Nb3Ti3Ge4 [#38] ((001) in-plane biaxial strain of +1%) was studied in GGA-PBEsol, where its volume equals 16 Å^3/atom. Within TPSSh, Cd3MnMg4S4Te4 [#8] (ε_[010] = +4.5%, uniaxial) is found to have a maximum local spin moment of 4.445 μ_B. wurtzite BeTe [P63mc] was studied in GGA-PBEsol (remark: doubtful), where its electron effective mass equals 0.36 m0. Within mBJ, monoclinic WMgO4 (ε_[100] = -0.75%, uniaxial) is found to have an electron effective mass of 3.04 m0. AgNCO [#11] (P = 4.5 GPa) was studied in rev-vdW-DF2 (remark: doubtful), where its hole effective mass mh* harmonically averaged over directions equals 1.154 m0. Within r2SCAN meta-GGA, Fe3Mn13 [#38] ((100) in-plane biaxial strain of +2.4%) (remark: doubtful: it relaxed to a cell whose proportions differ from the given one's by over 8%) is found to have a volume of 15 Å^3/atom. Within GGA-PBEsol, MgMoF6 [P-31c] is found to have a bulk modulus B0 of 28 GPa. Within GGA-PBEsol, GaB2As2Sb [#44] ((100) in-plane biaxial strain of +0.5%) is found to have a density of states within about 0.2 eV of the Fermi energy of 0.190 states/eV per atom, an energy relative to the unstrained structure of 0.675 meV per atom and an average in-plane stress (tensile positive) of 1.191 GPa. Sn2Ru [#140] was studied in HSE06 hybrid DFT, where its density of states within about 0.4 eV of the Fermi energy equals 0.460 states/eV per atom, its Voigt–Reuss–Hill shear modulus equals 74.77 GPa, its isotropic Young's modulus in the Voigt–Reuss–Hill (VRH) scheme equals 190.7 GPa, its elastic modulus C11 equals 243.4 GPa, its elastic modulus C12 equals 102.0 GPa and its elastic modulus C13 equals 86.21 GPa. In2Mo2C [#194] ((0001) in-plane biaxial strain of -1%) was studied in r2SCAN meta-GGA, where its volume equals 16 Å^3/atom. Within HISS, C6H4BCl3N2Se [#12] (P = 3 GPa) is found to have a theoretical VBM–CBM gap of 2.2 eV. Within SevenNet-0 (machine-learned potential), WZnO4 [#13] (ε_[001] = +1%, uniaxial) is found to have an energy relative to the unstrained structure of 0.577 meV per atom and a σ_uniaxial (tensile > 0) of 1.615 GPa. Co3FeTi4 [#123] was studied in EAM (force field), where its bulk modulus B0 equals 132 GPa. Within evGW@r2SCAN, V2Ba3O8 [#166] ((0001) in-plane biaxial strain of -2%) is found to have a theoretical VBM–CBM gap of 7.2 eV. Experiment gives unstrained V2Ba3O8 (R-3m) a band gap of 3.8 eV (powder, diffuse reflectance). Al2Zn2Ti2Hf [#12] ((001) in-plane biaxial strain of +0.75%) was studied in HSE06 hybrid DFT, where its theoretical VBM–CBM gap equals 0.0 eV. Au2ZnRh2Y3 [#40] (+1.5% shear deformation between [100] and [001]) was studied in PET-MAD-S 1.6 (machine-learned potential), where its energy relative to the unstrained structure equals 0.630 meV per atom and its shearing stress equals 0.642 GPa. monoclinic Cu2SiS3 was studied in SCAN+rVV10, where its theoretical VBM–CBM gap equals 1.6 eV. When it is measured, the band gap is 2.56 eV (powder). Within EAM (force field), NiAg9Ta2 [#123] is found to have a volume of 17 Å^3/atom. Within HSE06 hybrid DFT, RuCu5 [P4/mmm] is found to have a formation energy from the elements of 0.1 eV atom⁻¹. Within HISS, PtNi2IrSc2 [#15] (+2.25% shear deformation between [001] and [010]) is found to have a theoretical VBM–CBM gap of 0.0 eV. Within HSE06+D3(BJ), C4H5NO4S [#2] ((100) in-plane biaxial strain of +1%) is found to have a theoretical VBM–CBM gap of 4.8 eV. Within MACE-MPA-0 (machine-learned potential), Zr27O49 [#156] ((11-20) in-plane biaxial strain of +0.8%) is found to have a volume of 12 Å^3/atom. Within SCAN+rVV10, Zn5CoZr [#123] (remark: doubtful: it includes the strain energy of another functional's geometry) is found to have a formation energy from the elements of -0.1 eV atom⁻¹. Li4SiGeS6 [Cm] (-1.5% biaxial strain in the (001) plane) was studied in GGA-PBEsol, where its energy relative to the unstrained structure equals 2.199 meV per atom and its average in-plane stress (tensile positive) equals -1.090 GPa.